CaSn2As (P4/mmm) by PBEsol (remark: doubtful) -> ⟨v$_{F}$⟩ 7.760 10⁵ m/s
ordered ZrTa$_{1.5}$Nb$_{1.5}$O$_{6}$ (P1, #1) by HSE06 -> calculated E$_{g}$ 1.89 eV
HfSnSi$_{2}$O$_{8}$ (I-4m2, #119) by mBJ -> electron band mass 0.52 mₑ
Sr$_{5}$MgS$_{6}$ (C2/m, #12), +2.4% uniaxial strain along [010], other dimensions held by PET-OMat-S (machine-learned potential) -> strain energy 4.005 meV/atom, longitudinal stress in uniaxial tension (+) or compression (−) 1.997 GPa
BaNiSn$_{2}$ (R-3m, #166) by HSE06 -> formation enthalpy -0.52 eV/atom
Zn$_{2}$Cu (P4/nmm, #129), -1.2% biaxial strain in the (001) plane by HISS -> calculated E$_{g}$ 0.00 eV
ordered PbSe$_{0.5}$Te$_{0.5}$ (R-3m, #166) by PBEsol (remark: doubtful) -> κ$_{L}$ along the c axis at 300 K 1.661 W/(m·K) [observed: PbSe0.5Te0.5 (alloy, Fm-3m): thermal conductivity 0.88 W/(m K) (295 K, less the electrons' part)]
ordered Ge$_{0.5}$Si$_{0.5}$C (P-4m2, #115), -1.2% biaxial strain in the (001) plane by HSE06 -> calculated E$_{g}$ 2.20 eV
MoPt$_{3}$ (I4/mmm, #139) by r2SCAN -> formation enthalpy -0.28 eV/atom
MnHgSeTe (Cm) by PBEsol -> length of lattice vector a 7.406 Å, length of lattice vector b 4.361 Å, unit-cell parameter c 14.22 Å, ρ 6.683 g cm⁻³, average nearest-neighbor distance 2.587 Å, lattice parameter β (conventional cell) 90.74 °
VP4 (C2/c), -0.8% biaxial strain in the (100) plane by PBEsol -> calculated E$_{g}$ 0.00 eV
Ag$_{3}$AlGa$_{2}$S$_{6}$ (P31m, #157) by r2SCAN -> formation enthalpy -0.62 eV/atom
ScInSe$_{2}$ (P6$_{3}$/mmc, #194) by B1WC -> mean atomic volume 24.3 Å³/atom
MgTe (magnesium telluride) (F-43m, #216) by PET-OMAD-S (machine-learned potential) -> average κ$_{L}$ at 300 K 9.773 W/(m·K), isotopically pure lattice thermal conductivity κ$_{pure}$ at 300 K, averaged over x, y and z 10.07 W/(m·K)
LaPdTe (P-6m2, #187) by PET-OMat-S (machine-learned potential) -> lowest zone-center optical phonon frequency (negative if imaginary) 28.39 cm^-1
LaScO$_{3}$ (lanthanum scandate) (R3c, #161) by PBEsol -> polycrystalline shear modulus in the Voigt-Reuss-Hill approximation 75.80 GPa, VRH Young's modulus 192.3 GPa, second-order elastic constant C$_{11}$ 295.4 GPa, second-order elastic constant C$_{12}$ 135.0 GPa, second-order elastic constant C$_{13}$ 77.94 GPa
TaNbAs2O10 (Amm2) by PBEsol -> bulk modulus 101 GPa
KSnH (Ama2, #40) by LDA -> electron band mass 0.40 mₑ
In$_{2}$Ga$_{4}$PAs$_{5}$ (Pmm2, #25), -3.6% uniaxial strain along [001] by HSE06 -> calculated smallest direct gap 1.020 eV, strain energy 7.373 meV/atom, longitudinal stress in uniaxial tension (+) or compression (−) -2.597 GPa
ordered Mg$_{0.25}$Cd$_{0.25}$Zn$_{0.5}$O (Cmmm, #65), +2.25% shear strain between [010] and [001] by HSE06 -> calculated E$_{g}$ 2.52 eV
Rh$_{3}$NiGa$_{2}$ (P-3m1, #164) by PBEsol -> mean atomic volume 13.0 Å³/atom
TiWCu (I4mm), on the lattice of TiWAl by r2SCAN -> N(E) within ~0.2 eV of E$_{F}$ 0.999 states/eV per atom, ⟨v$_{F}$⟩ 2.780 10⁵ m/s, polarization-averaged intraband plasma energy 4.041 eV, ab-plane unscreened plasma frequency 4.239 eV, ħω_p,c 3.612 eV, (ρλ)_avg over directions 10.55 10⁻¹⁶ Ω m²
CdMg$_{2}$Se$_{3}$ (Immm, #71) by PBEsol (remark: without LO-TO splitting) -> highest phonon wavenumber at q = 0 (without LO–TO splitting) 232 cm^-1
Sr$_{4}$ZnAu (P4/mmm, #123) by HISS -> mean atomic volume 40.8 Å³/atom